{"compound": "Li2ZrWO6", "space_group": "R3", "method": "mBJ", "remark": "doubtful", "effective mass of electrons [m_e]": 1.56}
{"compound": "indium gallium zinc oxide (InGaZnO4)", "space_group": "#160", "system": "biaxially strained by +1.6% in the (0001) plane", "method": "PBE+D3", "effective mass of electrons [m_e]": 0.18, "experiment": "unstrained InGaZnO4 (R-3m): electron mass 0.2 m_e (Seebeck coefficient against carrier density)"}
{"compound": "SnSiO4", "space_group": "P2", "method": "LAK", "effective mass of electrons [m_e]": 0.47}
{"compound": "Mg4As2O9", "space_group": "#165", "system": "biaxially strained by -3.6% in the (0001) plane", "method": "PBE", "effective mass of electrons [m_e]": 0.41}
{"compound": "γ-magnesium dihydride", "space_group": "#60", "method": "TPSS", "effective mass of electrons [m_e]": 0.54}
{"compound": "Rb6O2ClI", "space_group": "#123", "method": "PBE", "effective mass of electrons [m_e]": 0.32}
{"compound": "Ag2BrI", "space_group": "C2/m", "method": "GFN1-xTB (tight binding)", "effective mass of electrons [m_e]": 0.42}
{"compound": "YScTaNbO8", "space_group": "P2", "method": "PBEsol", "effective mass of electrons [m_e]": 2.13}
{"compound": "tetragonal lead titanium oxide", "space_group": "#99", "method": "PBE", "remark": "doubtful: it relaxed to a cell whose proportions differ from the given one's by over 8%", "effective mass of electrons [m_e]": 0.94}
{"compound": "Sr2SeCl2", "space_group": "#72", "method": "PBE", "effective mass of electrons [m_e]": 0.43}
{"compound": "Rb4HCl3", "space_group": "P4/mmm", "method": "r²SCAN", "effective mass of electrons [m_e]": 0.52}
{"compound": "CaAl2ZrO6", "space_group": "R32", "system": "at 4.5 GPa", "method": "PBEsol", "effective mass of electrons [m_e]": 1.95}
{"compound": "Pb4S2SeTe", "space_group": "#6", "system": "biaxially strained by +0.75% in the (100) plane", "method": "r²SCAN+rVV10", "effective mass of electrons [m_e]": 0.30}
{"compound": "Ga3AlP3As", "space_group": "Cm", "system": "+3% biaxial strain in the (010) plane, other dimensions held", "method": "PBE", "effective mass of electrons [m_e]": 0.07}
{"compound": "calcium sulphate (CaSO4)", "space_group": "#63", "method": "LDA+U", "effective mass of electrons [m_e]": 0.61}
{"compound": "LaYO3", "space_group": "R-3c", "method": "PW91", "remark": "doubtful", "effective mass of electrons [m_e]": 0.61}